Calculated properties

Calculations on cubic BF4InS (F-43m) with DFT (PBEsol) yield a V/N of 12.5 Å3/atom.

Calculations on orthorhombic NbSi4Zr (F222) with DFT (PBE) yield a V/N of 15.6 Å3/atom.

With PET-OMat-S (machine-learned potential), we obtain for trigonal HfMo2N3 (P-3m1) a V/N of 10.7 Å3/atom.

Calculations on monoclinic CO4Si (C2) (under 5 GPa) with DFT (PBE) yield a V/N of 11.6 Å3/atom.

With PBE+D3(BJ), we obtain for monoclinic ordered Bi2Se0.5Te2.5 (Cm) a V/N of 31.8 Å3/atom.

With DFT-LDA, we obtain for rhombohedral Si2TiW (R-3m) a V/N of 15.4 Å3/atom.

Calculations on trigonal ordered In0.5Ga0.5P0.5As0.5 (P3m1) (ε_biax = -2.4% in the (0001) plane) with GFN1-xTB (tight binding) yield a V/N of 23.6 Å3/atom.

Calculations on orthorhombic HfPdSiW (Pmmm) with SevenNet-l3i5 (machine-learned potential) (remark: doubtful: it relaxed to a cell whose proportions differ from the given one's by over 8%) yield a V/N of 15.9 Å3/atom.

With revPBE+D3(BJ), we obtain for trigonal AuCuSn2 (P-3m1) a V/N of 20.3 Å3/atom.

Calculations on monoclinic Lu2O3 (C2/m) with SevenNet-l3i5 (machine-learned potential) yield a V/N of 12.9 Å3/atom. As measured, Lu2O3 (I213) has a volume of 14.02 Å³/atom (diffraction).

Calculations on cubic Fe (Fm-3m) with EAM (force field) yield a V/N of 12.2 Å3/atom. Measurements on Fe (Fm-3m) find a volume of 11.58 Å³/atom (diffraction).

Calculations on alpha-MgCl2 (R-3m) (at 2 GPa) with r²SCAN+rVV10 yield a V/N of 20.5 Å3/atom. As measured, MgCl2 (R-3m) at ambient pressure has a volume of 21.88 Å³/atom (diffraction).

With PET-OMAD-S (machine-learned potential), we obtain for trigonal ordered HgS0.25Se0.25Te0.5 (P3m1) a V/N of 30.7 Å3/atom.

With DFT (PBE), we obtain for MgZnO2 (P-4m2) a V/N of 12.4 Å3/atom.

With GFN1-xTB (tight binding), we obtain for rhombohedral ordered Ge0.25Si0.75 (R3m) (ε_biax = +0.75% in the (0001) plane) a V/N of 22.8 Å3/atom.

With PBE+U, we obtain for TbGd2Pd (Pnma) a V/N of 28.7 Å3/atom.

Calculations on trigonal Al6CoNi2 (P-3m1) with DFT (PBE) yield a V/N of 15.2 Å3/atom.

With DFT (PBEsol), we obtain for orthorhombic O5SnW (Amm2) (ε_biax = +1% in the (010) plane) a V/N of 14.2 Å3/atom.

With PBE+D3(BJ), we obtain for rhombohedral AsClCuIn (R3m) a V/N of 25.1 Å3/atom.

With DFT (PBE), we obtain for monoclinic Cd3SSeTe (Cm) a V/N of 30.5 Å3/atom.

Calculations on cubic ordered GaSb0.25As0.75 (P-43m) with PBE+D3 yield a V/N of 25.0 Å3/atom.

Calculations on trigonal S (P3_121) with DFT (PBEsol) yield a V/N of 24.8 Å3/atom. As measured, S (Fddd) has a volume of 26.15 Å³/atom (293 K, diffraction).

With DFT (PBE), we obtain for Al2AsSb (P-4m2) a V/N of 26.8 Å3/atom.

With PET-OMAD-S (machine-learned potential), we obtain for cubic Ni3Sb4Zr3 (I-43d) (under 2.5 GPa) a V/N of 18.0 Å3/atom. In the lab, Ni3Sb4Zr3 (I-43d) at ambient pressure shows a volume of 18.60 Å³/atom (295 K, diffraction).

With PBE+D3(BJ), we obtain for rhombohedral BiSbTe3 (R3m) a V/N of 32.5 Å3/atom.

With DFT (PBEsol), we obtain for monoclinic C2Ge2PbSi3 (Cm) a V/N of 18.0 Å3/atom.

Calculations on 3R-CrCuO2 (under 10 GPa) with PET-OMat-S (machine-learned potential) yield a V/N of 10.8 Å3/atom. When CrCuO2 (R-3m) at ambient pressure is measured, the volume is 10.91 Å³/atom (diffraction).

Calculations on cubic F6SiTl2 (Fm-3m) (ε_biax = -2% in the (111) plane) with DFT (PBEsol) yield a V/N of 16.3 Å3/atom.

With PBEsol+D3, we obtain for zinc-blende CdTe (F-43m) a V/N of 32.8 Å3/atom. Experimentally, CdTe (F-43m) has a volume of 34.01 Å³/atom (diffraction).

With rev-vdW-DF2, we obtain for orthorhombic FeNiSSe (Pmm2) (ε_biax = -2% in the (001) plane) a V/N of 16.9 Å3/atom.

Calculations on antifluorite K2Te with DFT (PBE) yield a V/N of 46.6 Å3/atom. Experiment gives it a volume of 45.15 Å³/atom (diffraction).

Calculations on tetragonal NbO4Sc (P-4m2) (under 4 GPa) with DFT (PBE) yield a V/N of 10.6 Å3/atom.